Computed values

When LuYF6 (P-6) is calculated with hybrid DFT (HSE06), the calculated lowest direct bandgap is 10.60 eV and the density is 5.95 g/cm^3.
We ran HSEsol on NaAgC2 (P4/mmm) and found that its calculated lowest direct bandgap is 2.60 eV, its density is 3.51 g/cm^3 and its energy relative to competing phases is 494 meV per atom.
When alpha-silver orthovanadate is calculated with hybrid DFT (HSE06), the calculated lowest direct bandgap is 2.73 eV.
When sodium antimony disulfide (Fdd2, orthorhombic) is calculated with hybrid DFT (HSE06), the calculated lowest direct bandgap is 1.69 eV. In the lab, NaSbS2 (alloy, Fm-3m) shows a smallest direct gap of 2.0 eV (film, optical absorption).